We ran HSE06 on monoclinic TaBa$_{2}$Li$_{3}$N$_{4}$(001) surface [No. 15] (9.6 Å film) and found that its surface energy is 0.81 J/m2.
When Lu replacing Sn (LuSn) in rhombohedral SnCdO$_{3}$ (1 in 8) is calculated with optB86b-vdW, the net spin moment of the cell is 0.999 μB and the largest spin moment on one atom is 0.079 μB.
When a (110)-oriented film of ZnTi$_{2}$Zr$_{3}$ (about 9 Å thick, with V for the outermost Ti) is calculated with HSE06, the work function is 3.99 eV.
We ran HSE06 on Cu substituting for Ir in L12 TaIr3 [Pm-3m] (1 in 24) and found that its density of states within about 0.4 eV of the Fermi level is 0.265 states/eV per atom.
When tetragonal Cu$_{8}$Cr [No. 139] is calculated with HSEsol, the density of states within about 0.2 eV of the Fermi level is 0.224 states/eV per atom, the spin polarisation near the Fermi level is -16.57 % and the largest spin moment on one atom is 3.799 μB.
We ran SevenNet-0 (machine-learned potential) on orthorhombic Al$_{2}$Au$_{2}$U(110) surface [No. 67] (4.3 Å film) (remark: not the ground state) and found that its surface energy is 0.90 J/m2.
We ran HSE06 on the (100) surface of La2Rh2Pd [Immm] (4.6 Å film) (remark: doubtful: it includes the strain energy of another functional's geometry) and found that its surface energy is 1.04 J/m2.
We ran r2SCAN on the (001) surface of Pt8Ni [I4/mmm] (3.9 Å film) and found that its mean distance to the nearest neighbour is 2.633 Å, its distance between the film's outermost nuclei is 1.952 Å and its shortest distance between two atoms is 2.587 Å.
When a neutral La vacancy (VLa) (site 1 of 2) in rhombohedral TaLa$_{2}$NaO$_{6}$ [No. 146] (30-atom cell) is calculated with PBEsol, the net spin moment of the cell is 3 μB.
When In replacing Cd (InCd) (next to 3 S and 1 Te) in trigonal Cd$_{2}$MgSTe$_{2}$ [No. 156] (1 in 8) is calculated with HSE06 (remark: doubtful: it includes the strain energy of another functional's geometry), the substitution energy is 0.88 eV.
We ran HSE06@PBE on orthorhombic Al$_{5}$GaAs$_{6}$ [No. 25] and found that its theoretical widest gap near the Fermi level is 2.065 eV and its theoretical gap between filled and empty levels is 2.065 eV.
When P replacing O (PO) (site 1 of 2) in rhombohedral Rh$_{4}$BaO$_{8}$ [No. 166] (1 in 16) is calculated with r2SCAN, the theoretical widest gap near the Fermi level is 0.488 eV and the theoretical gap between filled and empty levels is 0.000 eV.
When orthorhombic Al$_{4}$CuAg$_{2}$(010) surface [No. 44] (7.7 Å film) is calculated with HSE06, the theoretical band gap is 0.00 eV.
When tetragonal Co$_{8}$Si(110) surface [No. 139] (20.8 Å film) is calculated with r2SCAN, the surface energy is 2.48 J/m2.
We ran HISS on monoclinic ordered Pb$_{4}$Se$_{1.5}$S$_{1.5}$ [No. 12] and found that its density of states within about 0.4 eV of the Fermi level is 0.283 states/eV per atom.
We ran HSE06 on Ba3SiI2 [Fddd] and found that its volume is 44.7 Å³/atom. In experiments on it, the volume is 43.50 Å³/atom (diffraction).
When a neutral La vacancy (VLa) (14-fold site) in tetragonal AuPd$_{2}$La$_{5}$ [No. 140] (32-atom cell) is calculated with r2SCAN+SOC, the density of states within about 0.4 eV of the Fermi level is 1.093 states/eV per atom.
When a neutral Pt-on-Ni antisite in CoPtNiSi3 [R3m] (24-atom cell, from the pure elements) is calculated with MACE-MPA-0 (machine-learned potential), the formation energy is -0.25 eV.
When rhombohedral GeP [No. 160] is calculated with r2SCAN+D3(BJ), the density of states within about 0.2 eV of the Fermi level is 0.021 states/eV per atom.
We ran HSE06 on tetragonal MgBa$_{2}$S$_{2}$I$_{2}$(100) surface [No. 139] (7.4 Å film) and found that its theoretical smallest direct gap is 3.058 eV.
When tetragonal Ga$_{4}$Zn$_{3}$Ba [No. 123] is calculated with HSE06 (remark: doubtful), the density of states within about 0.4 eV of the Fermi level is 0.316 states/eV per atom.
We ran ωB97X on rhombohedral HgGeF$_{6}$ [No. 148] and found that its theoretical widest gap near the Fermi level is 10.08 eV and its theoretical gap between filled and empty levels is 10.08 eV.
When vanadium replacing Ti in rhombohedral TiAg$_{3}$F$_{7}$ [No. 160] (1 in 4) is calculated with HSE06, the theoretical gap between filled and empty levels is 1.748 eV, the net spin moment of the cell is 1 μB and the largest spin moment on one atom is 1.027 μB.
When Pb replacing Cu (PbCu) in tetragonal Cu$_{2}$BeSiS$_{4}$ [No. 121] (1 in 10) is calculated with HSE06, the theoretical widest gap near the Fermi level is 2.266 eV and the theoretical gap between filled and empty levels is 0.000 eV.